{"formula": "Nb2Ni2Zn3", "sg": "C2/m", "xc": "vdW-DF-cx", "density of states within about 0.2 eV of the Fermi energy [states/eV per atom]": 0.657}
{"formula": "B31 NiSi", "xc": "r2SCAN meta-GGA", "first-shell Ni bond distance (max.) [Å]": 2.695}
{"formula": "W3TiS6Te2", "sg": "Imm2", "xc": "rev-vdW-DF2", "density of states within about 0.4 eV of the Fermi energy [states/eV per atom]": 0.381}
{"formula": "C6H11NO2", "sg": "P-1", "case": "uniaxially strained by +1.5% along [010]", "xc": "r2SCAN+D3(BJ)-ATM", "strain energy E_s [meV atom⁻¹]": 0.062}
{"formula": "Y2CoIr2Au", "sg": "C2/m", "xc": "HISS", "computed energy band gap [eV]": 0.00}
{"formula": "Ta4RhIn", "sg": "I422", "xc": "DFT-LDA", "density of states within about 0.2 eV of the Fermi energy [states/eV per atom]": 0.940}
{"formula": "La2Co4SiGeN2", "sg": "Amm2", "case": "non-spin-polarized", "xc": "DFT (PBEsol)", "atomic volume [A^3/atom]": 13.8}
{"formula": "CdMn2SSe2", "sg": "Imm2", "xc": "PBEsol+DMFT", "remark": "not the ground state", "largest long-lived d-shell local moment in the paramagnetic state [Bohr magnetons]": 4.807, "maximum instantaneous local moment of a d shell [Bohr magnetons]": 4.827}
{"formula": "Nb3Au2", "sg": "I4/mmm", "case": "+0.5% biaxial strain in the (001) plane", "xc": "SCAN", "density of states within about 0.2 eV of the Fermi energy [states/eV per atom]": 0.649}
{"formula": "RuCo2NiAl2", "sg": "P3m1", "case": "at 2.5 GPa", "xc": "PBEsol+DMFT", "largest long-lived d-shell local moment in the paramagnetic state [Bohr magnetons]": 0.347, "maximum instantaneous local moment of a d shell [Bohr magnetons]": 1.437, "quasi-particle mass in units of the bare band mass": 1.617}
{"formula": "NiGe2SeTe2", "sg": "I4/mmm", "case": "cell parameters taken from SnGe2SeTe2", "xc": "r2SCAN meta-GGA", "density of states within about 0.2 eV of the Fermi energy [states/eV per atom]": 0.648}
{"formula": "pyrite-type GeN2", "sg": "Pa-3", "case": "+1% biaxial strain in the (001) plane, other dimensions held", "xc": "GW (G0W0@PBEsol)", "computed minimum vertical band gap [eV]": 3.901}
{"formula": "NiSeO3", "sg": "Pnma", "case": "-4.5% biaxial strain in (001), no Poisson relaxation", "xc": "DFT (PBEsol)", "remark": "not the ground state", "maximum spin magnetic moment on a single atom [Bohr magnetons]": 1.560, "strain energy E_s [meV atom⁻¹]": 37.91, "mean biaxial stress (tension positive) [GPa]": -14.30, "experimental value": "unstrained NiSeO3 (Pnma): ordered moment = 2.11 μB (for Ni, 2.3 K, neutron powder diffraction)"}
{"formula": "YScGe2O7", "sg": "C2", "xc": "DFT (PBEsol)", "effective mass of electrons [mₑ]": 0.47}
{"formula": "X2-Sc2SiO5", "case": "under biaxial strain of +1.5% in the (001) plane", "xc": "r2SCAN+rVV10", "computed energy band gap [eV]": 4.90}
{"formula": "C4H10Br2CuN10", "sg": "P-1", "case": "at 2 GPa", "xc": "HSE06+D3(BJ)", "maximum spin magnetic moment on a single atom [Bohr magnetons]": 0.666}
{"formula": "Ti2IrAl5", "sg": "C2/m", "xc": "DFT (PBEsol)", "θ_D from the mean sound velocity [K]": 457.3}
{"formula": "Ni6ZnIn", "sg": "P-6m2", "case": "FM state", "xc": "DFT (PBEsol)", "atomic volume [A^3/atom]": 11.8}
{"formula": "B1 CdSe", "xc": "r2SCAN meta-GGA", "lattice parameter along the a axis [Å]": 5.691, "volumetric mass density [g cm⁻³]": 6.897, "average nearest-neighbor distance [Å]": 2.845, "shortest Cd nearest-neighbour distance [Å]": 2.845, "first-shell Cd bond distance (max.) [Å]": 2.845, "experimental value": "CdSe (P63mc): density = 5.66 g/cm³"}
{"formula": "TiNbN", "sg": "P4/nmm", "xc": "HSE06 hybrid DFT", "density of states within about 0.2 eV of the Fermi energy [states/eV per atom]": 0.319, "shear modulus (VRH average) [GPa]": 102.1, "E_VRH [GPa]": 268.5, "elastic constant C11 [GPa]": 412.8, "elastic constant C12 [GPa]": 175.9, "elastic constant C13 [GPa]": 148.2}
{"formula": "Ba2PbS3", "sg": "P-3m1", "case": "cell parameters taken from Ba2CaS3", "xc": "DD-r2SCANH", "computed minimum vertical band gap [eV]": 3.242}
{"formula": "HfNb2P", "sg": "Cmcm", "xc": "BEEF-vdW", "density of states within about 0.2 eV of the Fermi energy [states/eV per atom]": 0.458}
{"formula": "Mo2Ag2CuAl3", "sg": "P4mm", "xc": "EAM (force field)", "atomic volume [A^3/atom]": 16.5}
{"formula": "ZrCo2Al", "sg": "Fm-3m", "xc": "OFR2", "density of states within about 0.2 eV of the Fermi energy [states/eV per atom]": 0.356, "average electron speed at the Fermi level [10⁵ m/s]": 3.851, "spin polarisation near the Fermi level [%]": 97.86, "maximum spin magnetic moment on a single atom [Bohr magnetons]": 0.661}
{"formula": "Ta2NbW5", "sg": "Cmmm", "xc": "SOGGA", "formation energy per atom [eV atom⁻¹]": -0.09}
{"formula": "AgPdAu2In", "sg": "P3m1", "xc": "DFT-LDA", "density of states within about 0.4 eV of the Fermi energy [states/eV per atom]": 0.329}
{"formula": "Cd2Mn2SSe3", "sg": "P1", "case": "uniaxially strained by +1.2% along [001]", "xc": "TPSS", "effective mass of electrons [mₑ]": 0.20}
{"formula": "Hf2TaTiO8", "sg": "C222", "xc": "DFT (PBEsol)", "formation energy per atom [eV atom⁻¹]": -3.28}
{"formula": "LaYO3", "sg": "P-6m2", "case": "+1.6% biaxial strain in the (0001) plane", "xc": "HSE06 hybrid DFT", "effective mass of electrons [mₑ]": 0.52}
{"formula": "SbInO3", "sg": "Pnma", "xc": "DFT (PBEsol)", "effective mass of electrons [mₑ]": 0.62}
{"formula": "Pt2S3", "sg": "R-3m", "case": "at 3 GPa", "xc": "r2SCAN+D3(BJ)", "density of states within about 0.2 eV of the Fermi energy [states/eV per atom]": 0.219}
{"formula": "MnNi3Ga2", "sg": "P-3m1", "case": "spins parallel", "xc": "AM05", "net spin moment [μ_B/atom]": 0.63}